DFT results

GLLB-SC predicts that CdS3Se3Zn5 (P3m1) has a hole mass (harmonic mean over directions) of 0.389 m_e. PBE+D3(BJ) predicts that Ag3Cl4Li (C2/m) ((001) plane strained biaxially by +3%) (remark: doubtful: the differences between the cells may be largely numerical noise or rounding) has a hole mass (harmonic mean over directions) of 1.010 m_e. PBEsol+D3 predicts that CuLu3S3Te2 (P-62m) (under biaxial strain of +3% in the (10-10) plane, other dimensions fixed) has a hole mass (harmonic mean over directions) of 0.743 m_e. GFN1-xTB (tight binding) predicts that GeN4Si2 (P21/m) (under uniaxial strain of -1% in the [010] direction) has a hole mass (harmonic mean over directions) of 2.110 m_e, an energy relative to the unstrained cell of 1.099 meV/atom and a uniaxial stress, positive in tension of -3.024 GPa. PBE predicts that O6Pb2TiZr (I4mm) has a hole mass (harmonic mean over directions) of 0.522 m_e. PBE predicts that O6PbSrZr2 (P4/mmm) (remark: doubtful) has a hole mass (harmonic mean over directions) of 1.532 m_e. vdW-DF-C09 gives GeHf2O6 (C222) (remark: doubtful) a hole mass (harmonic mean over directions) of 2.829 m_e. r²SCAN predicts that AlIn5P6 (Cm) (under uniaxial strain of +3% in the [001] direction) has a hole mass (harmonic mean over directions) of 0.207 m_e, an energy relative to the unstrained cell of 4.638 meV/atom and a uniaxial stress, positive in tension of 2.085 GPa. SCAN gives Mg4O8SiSn (F-43m) (remark: doubtful) a hole mass (harmonic mean over directions) of 3.425 m_e. rSCAN predicts that In2GaAlO6 (P-6m2) (-2% biaxial strain in the (11-20) plane) (remark: doubtful) has a hole mass (harmonic mean over directions) of 1.819 m_e. LDA+U predicts that AlBi2FeO6 (R3) (under uniaxial strain of +1% in the [0001] direction) has a hole mass (harmonic mean over directions) of 1.926 m_e and a largest spin moment on one atom of 4.194 μB. r2SCAN+rVV10 gives PbSnI4 (R-3m) (remark: doubtful) a hole mass (harmonic mean over directions) of 1.232 m_e. r2SCAN+rVV10 predicts that BN (Fmm2) (under uniaxial strain of -1% in the [010] direction) has a hole mass (harmonic mean over directions) of 0.922 m_e, an energy relative to the unstrained cell of 0.281 meV/atom and a uniaxial stress, positive in tension of -0.431 GPa. GFN1-xTB (tight binding) predicts that C5Si4Sn (P3m1) has a hole mass (harmonic mean over directions) of 1.133 m_e, a shear modulus (Hill average) of 121.8 GPa, a Young's modulus (Hill average) of 303.5 GPa, an elastic constant C11 of 399.1 GPa and an elastic constant C12 of 123.8 GPa. PBEsol gives BaNaNbO6Ti (F-43m) (remark: doubtful) a hole mass (harmonic mean over directions) of 1.417 m_e. PBEsol gives YScAlN3 (Cm) (+1% uniaxial strain along [010]) a hole mass (harmonic mean over directions) of 0.427 m_e, an energy relative to the unstrained cell of 0.993 meV/atom and a uniaxial stress, positive in tension of 2.911 GPa. r²SCAN gives BaLaLiO6Te (F-43m) (under 16 GPa) (remark: doubtful) a hole mass (harmonic mean over directions) of 1.238 m_e. PBE gives AlLaN4Sc2 (P2/m) a hole mass (harmonic mean over directions) of 0.414 m_e, a shear modulus (Hill average) of 88.00 GPa, a Young's modulus (Hill average) of 222.9 GPa, a Poisson's ratio (Hill average) of 0.267 and a longitudinal speed of sound in a polycrystal of 7.428 km/s. LDA gives HfO8SiTiZr (P2) (remark: doubtful) a hole mass (harmonic mean over directions) of 2.801 m_e. revPBE+D3 predicts that CdTe3Zn2 (C2221) ((100) plane strained biaxially by +0.75%) has a hole mass (harmonic mean over directions) of 0.217 m_e, an energy relative to the unstrained cell of 0.459 meV/atom and a mean in-plane stress, positive in tension of 0.308 GPa. PBEsol gives Br3Cs2I3Pb2 (Cmmm) ((010) plane strained biaxially by +0.75%) a hole mass (harmonic mean over directions) of 0.156 m_e, an energy relative to the unstrained cell of 0.756 meV/atom and a mean in-plane stress, positive in tension of 0.352 GPa. LDA gives AlGa3P4 (Amm2) (under 3 GPa) a hole mass (harmonic mean over directions) of 0.243 m_e. r2SCAN+rVV10 predicts that Hg2Pb2S3Se (R3m) has a hole mass (harmonic mean over directions) of 0.628 m_e. r²SCAN gives HgMg5S6 (P3m1) a hole mass (harmonic mean over directions) of 0.548 m_e. PBE gives Br3CsPb (Amm2) a hole mass (harmonic mean over directions) of 0.216 m_e. In the lab, Br3CsPb (Pnma) shows a hole mass of 0.24 m_e (single crystal, angle-resolved photoelectron spectroscopy). revTPSS gives NbO8Rb3 (I-42m) (under biaxial strain of -1.5% in the (100) plane, other dimensions fixed) (remark: doubtful) a hole mass (harmonic mean over directions) of 4.163 m_e. BLYP predicts that LuO7Si2Y (C2/m) (remark: doubtful) has a hole mass (harmonic mean over directions) of 2.777 m_e. r²SCAN gives In3N4Sc (Cm) ((001) plane strained biaxially by +2.4%) (remark: doubtful) a hole mass (harmonic mean over directions) of 0.397 m_e. PBE+D3(BJ) gives tetragonal GeS2 (I-42d) ((110) plane strained biaxially by -1.5%) a hole mass (harmonic mean over directions) of 0.570 m_e, an energy relative to the unstrained cell of 1.752 meV/atom and a mean in-plane stress, positive in tension of -0.808 GPa. PBEsol predicts that CsI6NaPb2 (P4/mmm) has a hole mass (harmonic mean over directions) of 0.122 m_e. PBE gives C5Si4Ti (R3m) (under biaxial strain of +2% in the (0001) plane, other dimensions fixed) a hole mass (harmonic mean over directions) of 0.804 m_e. GFN1-xTB (tight binding) predicts that C10Ge7SiSn2 (C2) (strained +1.5% in shear between [100] and [001]) has a hole mass (harmonic mean over directions) of 0.576 m_e, an energy relative to the unstrained cell of 1.190 meV/atom and a shear stress of 2.046 GPa.